First-principles data

Task: estimate the r²SCAN+U result for triclinic AuGe₇V₁₆O₄₈ (space group P1̄).
Answer: E_f -2.2 eV per atom

Q: What does DFT-r2SCAN give for Ta3Pt2 (space group I4/mmm)?
A: The E_f is -0.5 eV per atom.

Task: estimate the r²SCAN+rVV10 result for orthorhombic perovskite BaPuO₃.
Answer: E_f -3.4 eV per atom
Experiment gives it a formation enthalpy of -1661 kJ/mol, or -3.443 eV per atom (a second-law value, by Knudsen-cell mass spectrometry).

Task: estimate the DFT-HSE06 result for orthorhombic YBiTeO₆ (space group P2₁2₁2₁).
Answer: E_f -1.9 eV per atom

Task: estimate the r²SCAN+rVV10 result for monoclinic Cs₈BaNi₅Te₁₀ (space group Cm).
Answer: E_f -0.8 eV per atom

Q: What does DFT-r2SCAN give for Ti4Pt2C3 (space group P-3m1)?
A: The E_f is -0.9 eV per atom.

Task: estimate the DFT-HSE06 result for orthorhombic Hf₂ZrO₆ (space group Pbcn).
Answer: E_f -3.6 eV per atom

Task: estimate the DFT-r2SCAN result for orthorhombic ScHf₂NbC₃N (space group Pmma).
Answer: E_f -1.2 eV per atom